Simulation summary

| formula | space group | case | method | remark | result | measured |
|---|---|---|---|---|---|---|
| KTlHg2Sb2 | P-3m1 | - | PBEsol | - | elastic stiffness constant C44 12.11 GPa; Hill-averaged Poisson ratio 0.282; longitudinal wave velocity of the polycrystalline aggregate 2.345 km s⁻¹; isotropic aggregate VS 1.292 km s⁻¹; Debye temperature from elastic constants 135.4 K | - |
| β-TeO2 | Pbca | +1.6% uniaxial strain along [001] | HSE06+BSE | - | BSE refractive index at 589 nm 2.352 | unstrained TeO2 (tellurite, orthorhombic, Pbca): refractive index 2.18 (at 671 nm) |
| Sr2SnO4 | P21/c | - | PBEsol | - | E_form -2.39 eV atom⁻¹ | - |
| MgZnPt6 | Fm-3m | -0.8% biaxial strain in the (111) plane | r2SCAN | - | mean atomic volume 14.8 Å^3/atom | - |
| InBi | P-6m2 | - | r2SCAN | - | average vF 9.936 10⁵ m/s | - |
| MgGa | C2/m | +1.6% uniaxial strain along [001] | vdW-DF-cx | - | mean atomic volume 19.8 Å^3/atom | unstrained MgGa (I41/a): volume 19.16 Å³/atom (diffraction) |
| Rb2CuNiCl6 | P-3m1 | +2% biaxial strain in the (0001) plane | r2SCAN | - | maximum local spin moment 1.579 Bohr magnetons; strain energy per atom 2.388 meV atom⁻¹; mean biaxial stress (tension positive) 0.826 GPa | - |
| BaSr3O8 | Pmm2 | +1.12% shear strain between [001] and [100] | HSE06 | - | computed minimum vertical band gap 4.588 eV; median of the energy distribution of optical transitions 11.48 eV | - |
| TiPt2Al | P4/mmm | - | HSE06 | - | elastic stiffness constant C13 176.1 GPa; elastic stiffness constant C33 301.3 GPa; elastic stiffness constant C44 114.4 GPa; Hill-averaged Poisson ratio 0.317; longitudinal wave velocity of the polycrystalline aggregate 5.005 km s⁻¹; isotropic aggregate VS 2.590 km s⁻¹ | - |
| C6H6Se4 | P21 | at 1 GPa | HSE06+D3 | - | unit cell dimension a 6.356 Å; lattice parameter b 9.355 Å; lattice constant c 7.367 Å; density 3.045 g/cm3; mean NN distance 1.334 Å; shortest H nearest-neighbour distance 1.084 Å | - |
| La5PSb4 | I4/mmm | +3.6% biaxial strain in the (001) plane | r2SCAN | - | mean atomic volume 36.0 Å^3/atom | - |
| YInMn2O7 | Imma | - | PBEsol | - | E_form -2.20 eV atom⁻¹ | - |
| B3Al5As3Sb5 | R3m | - | PET-OMat-S (machine-learned potential) | without LO-TO splitting | highest Γ-point phonon frequency 610 1/cm | - |
| Au4AgPd | C2/m | - | r2SCAN | - | mean atomic volume 17.0 Å^3/atom | - |
| Ba4SrTe5 | R-3m | - | HSE06 | - | computed E_gap 2.34 eV | - |
| InNbP2O8 | C2/m | - | r2SCANh | - | computed E_gap 3.08 eV | - |
| filled skutterudite CaRu4Sb12 | - | - | WC | doubtful: the average over energy may be far from the value at the Fermi level itself, and can even change the other way | N(E) within ~0.4 eV of EF 0.647 states/eV per atom | - |
| SrLu2HfO6 | R-3 | - | r2SCAN | - | E_form -3.65 eV atom⁻¹ | - |
| HfTa4C3N | Cm | +1% uniaxial strain along [100] | r2SCAN | - | 589 nm reflectivity 59.28 %; 589 nm refractive index 3.266; 193 nm refractive index 2.141 | - |
| hexachlorobenzene (C6Cl6) | - | - | LDA | - | mean atomic volume 17.3 Å^3/atom | - |
| K2ZrF6 | P-62m | - | mBEEF | doubtful | mh* (harmonic average over directions) 8.870 m_0 | - |
| CePd2Zn3 | P6/mmm | on the lattice of CeFe2Zn3 | LDA | - | magnetic moment 0.00 Bohr magnetons per atom | - |
| C2H6N4Se2 | P21/c | - | LDA | - | computed E_gap 1.30 eV | - |
| MnFeCo3Ni3 | Cccm | +1% biaxial strain in the (001) plane | r2SCAN | - | unit cell dimension a 6.959 Å; lattice parameter b 7.297 Å; lattice constant c 7.076 Å; density 8.571 g/cm3; mean NN distance 2.480 Å; shortest Fe nearest-neighbour distance 2.477 Å | - |